Benchmark for YOF (R-3m)

Formation energy. Calculations give -4.14 eV/atom with r2SCAN+rVV10. Experiment gives -1235 kJ/mol, or -4.266 eV/atom (formation enthalpy, powder, 298 K, oxide melt drop solution calorimetry).